[r²SCAN+U] Sr₂CoTeO₆ (P2₁/c, monoclinic): B/G = 2.43, speed of sound (longitudinal) = 5.99 km s⁻¹, transverse elastic wave velocity v_t = 3.09 km s⁻¹, mean sound speed = 3.46 km s⁻¹, Debye temp. = 442 K, lower limit of lattice thermal conductivity = 1.2 W m-1 K-1
[r2SCAN] Nd₂ZrSe₅ (Pnma, orthorhombic): B/G = 1.95, speed of sound (longitudinal) = 4.32 km s⁻¹, transverse elastic wave velocity v_t = 2.38 km s⁻¹, mean sound speed = 2.65 km s⁻¹, Debye temp. = 271 K, lower limit of lattice thermal conductivity = 0.60 W m-1 K-1
[r2SCAN] CuCrHfS₄ (Imma, orthorhombic): B/G = 2.19, speed of sound (longitudinal) = 5.25 km s⁻¹, transverse elastic wave velocity v_t = 2.80 km s⁻¹, mean sound speed = 3.13 km s⁻¹, Debye temp. = 351 K, lower limit of lattice thermal conductivity = 0.86 W m-1 K-1
[r2SCAN] Ti₅ZnBi₂ (I4/mcm, tetragonal) (remark: metallic, and in good metals electrons carry most of the heat): B/G = 1.68, speed of sound (longitudinal) = 4.76 km s⁻¹, transverse elastic wave velocity v_t = 2.74 km s⁻¹, mean sound speed = 3.04 km s⁻¹, Debye temp. = 342 K, lower limit of lattice thermal conductivity = 0.81 W m-1 K-1
[r2SCAN] Ba₂LaAu₆ (P6/mmm, hexagonal) (remark: metallic, and in good metals electrons carry most of the heat): B/G = 3.73, speed of sound (longitudinal) = 2.72 km s⁻¹, transverse elastic wave velocity v_t = 1.21 km s⁻¹, mean sound speed = 1.36 km s⁻¹, Debye temp. = 136 K, lower limit of lattice thermal conductivity = 0.32 W m-1 K-1
[r²SCAN+rVV10] BaSr₂Al₂As₄ (C2/m, monoclinic): B/G = 1.63, speed of sound (longitudinal) = 3.83 km s⁻¹, transverse elastic wave velocity v_t = 2.22 km s⁻¹, mean sound speed = 2.47 km s⁻¹, Debye temp. = 239 K, lower limit of lattice thermal conductivity = 0.49 W m-1 K-1
[r2SCAN] Zr₂Co (I4/mcm, tetragonal) (remark: metallic, and in good metals electrons carry most of the heat): B/G = 3.84, speed of sound (longitudinal) = 4.51 km s⁻¹, transverse elastic wave velocity v_t = 1.98 km s⁻¹, mean sound speed = 2.24 km s⁻¹, Debye temp. = 251 K, lower limit of lattice thermal conductivity = 0.67 W m-1 K-1; vs observed: transverse speed of sound 1.736 km/s (tetragonal CuAl2-type, 300 K, ultrasonic sound velocity), Debye temperature 260 K (polycrystal, calorimetric, T^3 term of low-temperature specific heat at 9 T)
[r2SCAN] Ti₂CoGa (P4/mmm, tetragonal) (remark: metallic, and in good metals electrons carry most of the heat): B/G = 2.07, speed of sound (longitudinal) = 6.08 km s⁻¹, transverse elastic wave velocity v_t = 3.30 km s⁻¹, mean sound speed = 3.68 km s⁻¹, Debye temp. = 449 K, lower limit of lattice thermal conductivity = 1.2 W m-1 K-1
[r2SCAN] YTi₂Ir₂ (I4/mmm, tetragonal) (remark: metallic, and in good metals electrons carry most of the heat): B/G = 4.27, speed of sound (longitudinal) = 4.56 km s⁻¹, transverse elastic wave velocity v_t = 1.93 km s⁻¹, mean sound speed = 2.18 km s⁻¹, Debye temp. = 242 K, lower limit of lattice thermal conductivity = 0.65 W m-1 K-1
[r2SCAN] Y4ZnAl12 (Im-3m) (remark: metallic, and in good metals electrons carry most of the heat): B/G = 1.61, speed of sound (longitudinal) = 6.03 km s⁻¹, transverse elastic wave velocity v_t = 3.51 km s⁻¹, mean sound speed = 3.90 km s⁻¹, Debye temp. = 433 K, lower limit of lattice thermal conductivity = 1.0 W m-1 K-1
[r2SCAN] FeCoNi₂ (P4/mmm, tetragonal) (remark: metallic, and in good metals electrons carry most of the heat): B/G = 2.40, speed of sound (longitudinal) = 6.07 km s⁻¹, transverse elastic wave velocity v_t = 3.14 km s⁻¹, mean sound speed = 3.52 km s⁻¹, Debye temp. = 473 K, lower limit of lattice thermal conductivity = 1.4 W m-1 K-1
[r2SCAN] WRu₃ (Imm2, orthorhombic) (remark: metallic, and in good metals electrons carry most of the heat): B/G = 1.89, speed of sound (longitudinal) = 6.28 km s⁻¹, transverse elastic wave velocity v_t = 3.49 km s⁻¹, mean sound speed = 3.89 km s⁻¹, Debye temp. = 480 K, lower limit of lattice thermal conductivity = 1.3 W m-1 K-1
[r²SCAN+rVV10] C₂₅H₃₄O₃ (P1, triclinic): B/G = 1.98, speed of sound (longitudinal) = 3.87 km s⁻¹, transverse elastic wave velocity v_t = 2.13 km s⁻¹, mean sound speed = 2.37 km s⁻¹, Debye temp. = 350 K, lower limit of lattice thermal conductivity = 1.1 W m-1 K-1
[r2SCAN] V2Fe3Pt4 (C2/m) (remark: metallic, and in good metals electrons carry most of the heat): B/G = 2.10, speed of sound (longitudinal) = 4.89 km s⁻¹, transverse elastic wave velocity v_t = 2.64 km s⁻¹, mean sound speed = 2.95 km s⁻¹, Debye temp. = 365 K, lower limit of lattice thermal conductivity = 0.98 W m-1 K-1
[r2SCAN] Sc₄ZrCu₅ (P4/mmm, tetragonal) (remark: metallic, and in good metals electrons carry most of the heat): B/G = 2.37, speed of sound (longitudinal) = 5.24 km s⁻¹, transverse elastic wave velocity v_t = 2.72 km s⁻¹, mean sound speed = 3.05 km s⁻¹, Debye temp. = 353 K, lower limit of lattice thermal conductivity = 0.90 W m-1 K-1
[r2SCAN] La₂NiRh₄P₃ (P-4m2, tetragonal) (remark: metallic, and in good metals electrons carry most of the heat): B/G = 2.73, speed of sound (longitudinal) = 5.37 km s⁻¹, transverse elastic wave velocity v_t = 2.66 km s⁻¹, mean sound speed = 2.99 km s⁻¹, Debye temp. = 347 K, lower limit of lattice thermal conductivity = 0.91 W m-1 K-1
[r2SCAN] LiPaAsN (P4/nmm, tetragonal): B/G = 1.40, speed of sound (longitudinal) = 4.77 km s⁻¹, transverse elastic wave velocity v_t = 2.89 km s⁻¹, mean sound speed = 3.19 km s⁻¹, Debye temp. = 373 K, lower limit of lattice thermal conductivity = 0.90 W m-1 K-1
[r2SCAN] Sc₃Si (Pnma, orthorhombic) (remark: metallic, and in good metals electrons carry most of the heat): B/G = 1.64, speed of sound (longitudinal) = 6.66 km s⁻¹, transverse elastic wave velocity v_t = 3.86 km s⁻¹, mean sound speed = 4.29 km s⁻¹, Debye temp. = 456 K, lower limit of lattice thermal conductivity = 1.0 W m-1 K-1
[r²SCAN+rVV10] C₂₂H₃₄Co₂N₂O₂₀ (P-1, triclinic): B/G = 2.43, speed of sound (longitudinal) = 5.01 km s⁻¹, transverse elastic wave velocity v_t = 2.59 km s⁻¹, mean sound speed = 2.89 km s⁻¹, Debye temp. = 420 K, lower limit of lattice thermal conductivity = 1.3 W m-1 K-1
[r²SCAN+rVV10] Ta₂CSe₂ (R-3m, rhombohedral) (remark: metallic, and in good metals electrons carry most of the heat): B/G = 1.70, speed of sound (longitudinal) = 3.50 km s⁻¹, transverse elastic wave velocity v_t = 2.01 km s⁻¹, mean sound speed = 2.23 km s⁻¹, Debye temp. = 257 K, lower limit of lattice thermal conductivity = 0.62 W m-1 K-1
[r2SCAN] CaMg₈Rh₄ (I4/mmm, tetragonal) (remark: metallic, and in good metals electrons carry most of the heat): B/G = 2.35, speed of sound (longitudinal) = 5.23 km s⁻¹, transverse elastic wave velocity v_t = 2.72 km s⁻¹, mean sound speed = 3.05 km s⁻¹, Debye temp. = 343 K, lower limit of lattice thermal conductivity = 0.85 W m-1 K-1
[r2SCAN] Ca3Ni3Zn (Cmcm) (remark: metallic, and in good metals electrons carry most of the heat): B/G = 2.12, speed of sound (longitudinal) = 4.73 km s⁻¹, transverse elastic wave velocity v_t = 2.54 km s⁻¹, mean sound speed = 2.84 km s⁻¹, Debye temp. = 313 K, lower limit of lattice thermal conductivity = 0.75 W m-1 K-1
[r2SCAN] Mg₁₁Ir₂ (I-43m, cubic) (remark: metallic, and in good metals electrons carry most of the heat): B/G = 1.75, speed of sound (longitudinal) = 5.02 km s⁻¹, transverse elastic wave velocity v_t = 2.86 km s⁻¹, mean sound speed = 3.18 km s⁻¹, Debye temp. = 354 K, lower limit of lattice thermal conductivity = 0.84 W m-1 K-1
[r2SCAN] Y₁₂Fe₂In₃ (I4/mmm, tetragonal) (remark: metallic, and in good metals electrons carry most of the heat): B/G = 1.55, speed of sound (longitudinal) = 4.20 km s⁻¹, transverse elastic wave velocity v_t = 2.47 km s⁻¹, mean sound speed = 2.74 km s⁻¹, Debye temp. = 268 K, lower limit of lattice thermal conductivity = 0.55 W m-1 K-1